Calculated properties

At the HSE06 level, Ti4Au4Al3Tl (P-43m) shows a shear modulus (VRH average) of 56.46 GPa, a Hill-averaged Young's modulus of 147.8 GPa, an energy of mixing ΔE$_{mix}$ (reference states: TiAuAl and TiAuTl, both in space group F$\bar{4}$3m) of 0.638 meV per atom, a polycrystalline Poisson's ratio ν (Hill average) of 0.309, a v$_{L}$ (polycrystal) of 4.727 km/s and an aggregate shear-wave velocity V$_{S}$ of 2.484 km/s.
According to HSE06, GaLaNi (P6$_{3}$/mmc) has a DOS near E$_{F}$ (about ±0.2 eV) of 0.753 states/eV per atom.
At the r2SCAN+D4 level, a neutral Bi vacancy (VBi) (site 1 of 2) in a sheet of Bi₂O₂BrI (24-atom supercell, referenced to the pure elements) (remark: doubtful) shows a defect formation enthalpy ΔH$_{f}$ of 5.84 eV.
At the r2SCAN level, the point defect Ga$_{Al}$ in Al$_{4}$HfTi (F$\bar{4}$3m) (1-in-32 replacement) shows an energy of substitution of -0.01 eV.
According to r2SCAN, CoSnTcTi(110) surface (F$\bar{4}$3m) (4.3 Å thin film) (remark: doubtful) has a DOS near E$_{F}$ (about ±0.2 eV) of 0.697 states/eV per atom, a spin polarization near the Fermi level of -37.44 % and a largest on-site spin moment of 1.405 μ_B.
As measured, bulk CuOSeY (P4/nmm) has an optical gap of 2.58 eV (polycrystal, bulk sample). According to HSE06, CuOSeY(100) surface (P4/nmm) (3.8 Å thin film) has a calculated minimum direct energy gap of 1.988 eV.
According to HISS, the neutral point defect V$_{H}$ in YC$_{3}$O$_{6}$H$_{3}$ (R3m) (26-atom supercell) has a calculated largest energy gap near the Fermi level of 4.563 eV, a calculated energy of the lowest unoccupied state relative to the highest occupied state of 4.563 eV, a cell spin magnetic moment of 1 μ_B and a largest on-site spin moment of 0.244 μ_B.
Experiment gives Ba2O5W (Pnma) a band gap of 3.9 eV (powder, UV-vis diffuse reflectance). At the r2SCAN+D3(BJ) level, Ba$_{2}$O$_{5}$W (Pnma) shows a calculated largest energy gap near the Fermi level of 3.261 eV and a calculated energy of the lowest unoccupied state relative to the highest occupied state of 3.261 eV.
According to PBEsol, Ag$_{6}$Pd$_{2}$Pt (C2/m) (remark: without LO-TO splitting) has a top zone-centre optical mode of 190 cm⁻¹.
At the r2SCAN level, a (001) film of MgZrSn (about 8 Å thick (on the ordered crystal's own axes), with Si for the outermost Sn) shows a calculated band-gap energy of 0.00 eV.
At the PBEsol level, N substituting for O (site 2 of 2) in CuAsO4 (C2/c) (6.25% N) shows a calculated largest energy gap near the Fermi level of 0.851 eV and a calculated energy of the lowest unoccupied state relative to the highest occupied state of 0.851 eV.
At the LDA level, a (110) film of FeCo5Al4 (about 8 Å thick, with Sn for the outermost Al) shows a net magnetization of 0.46 μB per atom.
At the PBEsol level, Ga$_{4}$SeSi$_{2}$Te (I$\bar{4}$) shows an effective mass of electrons of 0.17 m_e.
According to PBEsol+DMFT, Ba$_{2}$MgO$_{6}$Ru (Fm$\bar{3}$m) (remark: not the ground state) has a largest long-lived d-shell local moment in the paramagnetic state of 1.335 μ_B and a largest unscreened (instantaneous) d-shell local moment of 2.055 μ_B.
According to rSCAN, the point defect Ti$_{Zr}$ in CZr$_{2}$ (P$\bar{3}$m1) (25% Ti-doped) has a DOS near E$_{F}$ (about ±0.4 eV) of 0.769 states/eV per atom.
At the mBEEF level, HgSb$_{13}$Se$_{7}$Te$_{14}$ (R3) shows a calculated largest energy gap near the Fermi level of 0.323 eV and a calculated energy of the lowest unoccupied state relative to the highest occupied state of 0.000 eV.
According to PBEsol, Ba$_{3}$CaIr$_{2}$O$_{9}$ (P$\bar{3}$m1) has a DOS near E$_{F}$ (about ±0.4 eV) of 0.507 states/eV per atom, a spin polarization near the Fermi level of 3.60 % and a largest on-site spin moment of 0.645 μ_B.
According to r2SCAN, the point defect W$_{Hf}$ (site 2 of 2) in C$_{7}$Hf$_{3}$Ta$_{4}$ (P$\bar{1}$) (1-in-6 replacement) has a length of lattice vector a of 3.189 angstrom, a b-axis length of 5.527 angstrom, a c of 9.563 angstrom, an average distance from the impurity site to the 6 nearest atoms of 2.252 angstrom and a ΔV$_{atom}$/V$_{atom}$ of -1.345 %.
At the SCAN level, the point defect Fe$_{Mg}$ in CaTi2O4-type Al$_{2}$MgO$_{4}$ (1-in-6 replacement) shows a cell spin magnetic moment of 4 μ_B and a largest on-site spin moment of 3.631 μ_B.
According to r2SCAN, the neutral point defect V$_{Si}$ (site 2 of 3) in Si$_{9}$Sn (I$\bar{4}$) (30-atom supercell) has an average displacement of first-nearest-neighbor atoms away from the defect site of -0.310 angstrom and a greatest distance moved by any host atom of 1.032 angstrom.
According to r2SCAN, BBiO$_{3}$(001) surface (P2$_{1}$/c) (7.9 Å thin film) has an electron affinity of 2.21 eV.
At the HSE06 level, Cr$_{2}$FeSe$_{4}$(010) surface (C2/m) (3.6 Å thin film) shows a largest on-site spin moment of 3.519 μ_B.
According to HSE06, BaF$_{6}$Mn (R$\bar{3}$m) has a net magnetization of 0.38 μB per atom.
According to HSE06, the point defect Cr$_{Ge}$ in kesterite Cu$_{2}$GeS$_{4}$Zn (I$\bar{4}$) (1-in-4 replacement) (remark: doubtful: it includes the strain energy of another functional's geometry) has an energy of substitution of 0.19 eV.
At the HSE06 level, Ba$_{3}$Cu$_{2}$Si$_{4}$(001) surface (C2/m) (8.7 Å thin film) shows a calculated band-gap energy of 0.00 eV.
According to HISS, Ag$_{2}$BaSe$_{2}$SiTe$_{2}$(110) surface (Fmm2) (10.9 Å thin film) has an electron affinity of 3.53 eV.
At the r2SCAN+SOC level, the (10-10) surface of Hf2AlB6 (P6/mmm) (9.2 Å film) shows a DOS near E$_{F}$ (about ±0.2 eV) of 0.336 states/eV per atom.
Experimentally, Te2W (1T') has a band gap of 0.06 eV (monolayer, film, epitaxial, approximate, spin-orbit gap, STS and ARPES). At the HSE06 level, a free-standing 2D crystal of 2H-Te$_{2}$W (P6$_{3}$/mmc) (2 layers thick) shows a calculated band-gap energy of 1.41 eV.
At the TASK level, a neutral B vacancy (site 1 of 2) in Ta4B3Sn (P63/mmc) (48-atom cell) shows a DOS near E$_{F}$ (about ±0.4 eV) of 0.277 states/eV per atom.
According to r2SCAN, AlCoO$_{4}$ (Cmmm) has an average volume per atom of 8.8 Å^3/atom.
According to HSE06, a neutral Ba interstitial in Ba2Zn3Ga4Sn (P-4m2) (30-atom cell, from the pure elements) (remark: doubtful: it includes the strain energy of another functional's geometry) has a defect formation enthalpy ΔH$_{f}$ of 2.89 eV.
At the r2SCAN level, the (001) surface of RhGeTe (Pbca) (11.5 Å film) shows an E$_{surf}$ of 0.73 J/m².